## cubic NaI (sodium iodide) (Fm-3m)
rev-vdW-DF2 results
longitudinal speed of sound: 2.84 km/s
transverse speed of sound: 1.62 km/s
Debye temperature: 165 K
measured: longitudinal speed of sound = 2.72 km/s (298 K), transverse speed of sound = 1.518 km/s (NaCl structure, polycrystal, derived from elastic constants and density, VRH average), Debye temperature = 167 K (single crystal, from elastic constants, sound velocities measured down to 4.2 K)

## Th3P4-type La3Te4
vdW-DF3-opt2 results
longitudinal speed of sound: 3.66 km/s
transverse speed of sound: 1.98 km/s
Debye temperature: 207 K
measured: Debye temperature = 205 K (calorimetric, low-temperature heat capacity)

## CoSb3 (Im-3)
r²SCAN+D3 results
longitudinal speed of sound: 4.93 km/s
transverse speed of sound: 2.97 km/s
Debye temperature: 344 K
measured: longitudinal speed of sound = 4623 m/s, transverse speed of sound = 2.64 km/s, Debye temperature = 307 K (from the speed of sound)

## hexagonal CeNi2Al3 (P6/mmm)
vdW-DF2 results
longitudinal speed of sound: 5.54 km/s
transverse speed of sound: 3.29 km/s
Debye temperature: 420 K

## hexagonal Os (osmium) (P6_3/mmc)
rVV10 results
longitudinal speed of sound: 5.74 km/s
transverse speed of sound: 3.40 km/s
Debye temperature: 457 K
measured: longitudinal speed of sound = 5750 m/s (polycrystal, 293 K), transverse speed of sound = 3340 m/s, or 3.34 km/s (hcp), Debye temperature = 500 K (low-temperature value)

## cubic CaFe4Sb12 (Im-3)
vdW-DF-cx results
longitudinal speed of sound: 4.59 km/s
transverse speed of sound: 2.60 km/s
Debye temperature: 303 K

## tetragonal rutile tin dioxide
vdW-DF-cx results
longitudinal speed of sound: 6.69 km/s
transverse speed of sound: 3.57 km/s
Debye temperature: 501 K
measured: longitudinal speed of sound = 6.91 km/s (rutile, polycrystal), transverse speed of sound = 3.4 km/s (cassiterite), Debye temperature = 554.8 K (rutile, 298 K, from elastic constants, Hill average of measured single-crystal constants)

## double perovskite barium nickel tungstate
PBE+D3 results
longitudinal speed of sound: 5.44 km/s
transverse speed of sound: 3.01 km/s
Debye temperature: 421 K